Simulation summary

V$_2$MoO$_8$ (#31)
functional: hybrid DFT (HSE06)
calculated direct band gap: 2.93 eV

NaGeSbO5 (C2/c)
functional: DD-r²SCANH with spin-orbit coupling
calculated energy band gap: 5.83 eV

MgBeSe$_2$ (#122)
functional: r²SCAN+rVV10
formation enthalpy: -1.16 eV/atom

K$_2$O$_2$ (#64)
functional: r²SCAN with independent particles and HSE06's gap, at 589 nm
Δn at 589 nm (for hν < direct E$_g$): 0.116
refractive index at 589 nm (for photon energies below the direct gap): 1.59

AgAuCl$_4$ (#140)
functional: r²SCAN+rVV10
cell volume per atom: 23.0 Å3/atom
experiment: AgAuCl4 (C2/c): volume = 24.88 Å³/atom (diffraction)

RbAsF$_6$ (#148)
functional: hybrid DFT (HSE06)
calculated direct band gap: 8.34 eV

SmMnSbO (#129), transition: Néel
functional: r²SCAN fit to orders
Curie-Weiss temperature from energy mapping: -1703 K

TaBeB (#187)
functional: DFT (PBEsol)
intrinsic (phonon-limited) resistivity along the easy transport direction at 300 K: 13.95 micro-ohm cm
ρ$_{max}$/ρ$_{min}$ over crystal directions: 1.13
resistivity of a square wire of width 8 nm at 300 K: 71.9 micro-ohm cm

α-GeTe (R3m)
functional: derived from G0W0 from r²SCAN
calculated E$_g$ (G0W0): 0.72 eV
experiment: band gap = 0.6 eV (distorted rock salt)

Na$_2$ZnP$_2$O$_7$ (#136)
functional: DFT (r2SCAN)
cell volume per atom: 12.7 Å3/atom
experiment: volume = 12.65 Å³/atom (diffraction)

NdGd(BO$_3$)$_2$ (#11)
functional: r²SCAN, Reuss's bound at 300 K
r2SCAN Reuss-averaged bulk modulus at 300 K: 115.6 GPa

AcGaO$_3$ (#140)
functional: DFT (r2SCAN)
calculated direct band gap: 3.93 eV

Li$_2$BaZn$_2$ (#166), element: Ba
functional: PBEsol, harmonic
PBEsol frequency of the lowest zone-center optical mode (imaginary given as negative): 24 cm^-1
PBEsol wavenumber of the highest mode at q = 0 with no LO-TO correction: 391 cm^-1
lowest phonon frequency at cell-doubling q-points (PBEsol, negative if imaginary): 10 cm^-1
largest imaginary phonon frequency from PBEsol (shown as negative, 0 if none): 0 cm^-1
PBEsol highest phonon frequency ω$_{max}$: 397 cm^-1
mean vibrational frequency calculated with the PBEsol functional: 173 cm^-1

Ca$_2$RuRh$_3$ (#166)
functional: r²SCAN+rVV10
cell volume per atom: 17.6 Å3/atom

CaNi$_2$Ge$_2$ (#139)
functional: r²SCAN, from the Fermi surface
average unscreened plasma frequency: 5.28 eV

PbTa$_2$Te$_4$ (#166)
functional: r²SCAN+rVV10, for the best-conducting or the mean polarisation
lowest plasmon resonance energy (max-conductivity or avg. polarization): 17.50 eV

La(OH)Se (P21/m)
functional: the static χ⁽²⁾, static, by perturbation theory
static SHG coefficient d for parallel polarizations in the optimal direction: 0.00 pm/V
static powder SHG coefficient: 0.00 pm/V

PrO(NO$_3$) (#54)
functional: hybrid DFT (HSE06)
remark: 4f levels left out
calculated energy band gap: 4.46 eV

RaSrPt$_2$ (#187)
functional: DFT (r2SCAN)
crystal density: 9.75 g/cc
cohesive energy per atom: 4.46 eV/atom
density of states at the Fermi level: 0.144 per eV per atom

TiW (#227)
functional: DFT (r2SCAN)
formation enthalpy: -0.02 eV/atom

BaPd3Pt2 (P6/mmm), wavelength: 633, thickness: 10
functional: DFT (PBEsol)
lowest principal plasma energy: 3.42 eV
ratio of the second-largest to the largest principal plasma energy: 0.61
power reflection coefficient at 633 nm: 61 %
plasmonic quality factor −ε$_1$/ε$_2$ at 633 nm: 0.31
perceptual lightness L*: 83
a* (CIE 1976 L*a*b*): -3

YCd$_2$In (#225)
functional: DFT (r2SCAN)
smallest principal value of the plasma frequency tensor: 3.93 eV
free-carrier plasma frequency along the direction where it is highest: 3.93 eV
RMS Fermi velocity v$_F$,rms: 7.55 10⁵ m/s
electron mean free path–resistivity product λρ_0: 25.7 10⁻¹⁶ Ω m²
resistivity–mean free path product along the most favorable axis: 25.7 10⁻¹⁶ Ω m²
resistivity scaling figure of merit ρ$_0$ × λ (worst axis): 25.7 10⁻¹⁶ Ω m²

Ca(SCN)$_2$ (#15)
functional: hybrid DFT (HSE06)
calculated energy band gap: 4.59 eV

K$_2$GeCl$_6$ (#87)
functional: DD-r²SCANH with spin-orbit coupling
difference between the lowest direct and fundamental band gaps (E$_{dir}$ − E$_g$) in DD-r2SCANH: 0.00 eV